First-principles data

CsSnI₂Br perovskite [P4/mmm, tetragonal], ε = +2% along [100], all other strain components zero; MS2; calculated lowest direct band-gap energy E_dir 0.149 eV; vs lab value: CsSnI2Br (alloy, Pm-3m): band gap 1.41 eV (film, 295 K, diffuse reflectance)
Ca2ZrPbO6 [P4/mmm]; PBEsol; calculated lowest direct band-gap energy E_dir 2.110 eV
rock-salt CaS [Fm-3m]; PBE; calculated lowest direct band-gap energy E_dir 3.180 eV; vs lab value: smallest direct gap 5.34 eV (NaCl structure, 2 K, at X)
Ge₃Si₃N₈ [Pm, monoclinic], [001] axis strained uniaxially by -1%; PBE; calculated lowest direct band-gap energy E_dir 3.226 eV
Cs₄NaLiSb₂Cl₁₂ [I4/mmm, tetragonal], [001] axis strained uniaxially by -3%; HSE06@PBE; calculated lowest direct band-gap energy E_dir 1.841 eV
aktashite (Cu₆Hg₃As₄S₁₂), [0001] axis strained uniaxially by -1.5%; PBEsol; calculated lowest direct band-gap energy E_dir 0.378 eV
SiO₂ [I4₁/amd, tetragonal]; PBE0@PBE; calculated lowest direct band-gap energy E_dir 9.697 eV; vs lab value: SiO2 (P42/mnm): optical gap 8.75 eV (single crystal, 290 K, optical absorption threshold)
SnGeSe₂ [Pmn2₁, orthorhombic], -1.5% biaxial strain parallel to (010); HSE06; calculated lowest direct band-gap energy E_dir 1.114 eV
PbSe, 2D sheet; PBEsol; calculated lowest direct band-gap energy E_dir 1.113 eV
ZrOS [P-4m2]; GW (G₀W₀@PBE); calculated lowest direct band-gap energy E_dir 2.285 eV
Cd₄HgTe₅ [Imm2, orthorhombic]; PBEsol; calculated lowest direct band-gap energy E_dir 0.321 eV; vs lab value: Cd4HgTe5 (alloy, F-43m): band gap 1.05 eV (300 K, optical transmission)
SnS [Pnma, orthorhombic], -2.4% biaxial strain parallel to (010); GW (G₀W₀@PBE); calculated lowest direct band-gap energy E_dir 0.862 eV; vs lab value: unstrained SnS (orthorhombic layered Pmcn, Pnma): smallest direct gap 1.29 eV (300 K, polarised photoluminescence)
YSc₃O₆ [R3, rhombohedral]; PBEsol; calculated lowest direct band-gap energy E_dir 4.314 eV
PbTiO₃ [R3m, rhombohedral], using the BaTiO₃ cell parameters; HSEsol; calculated lowest direct band-gap energy E_dir 3.581 eV
Lu₂ScAlO₆ [P4/mmm, tetragonal]; HSE06; calculated lowest direct band-gap energy E_dir 4.207 eV
ZrSe₂ [P4₂/nmc, tetragonal]; PBE; calculated lowest direct band-gap energy E_dir 0.514 eV; vs lab value: ZrSe2 (P-3m1): smallest direct gap 1.61 eV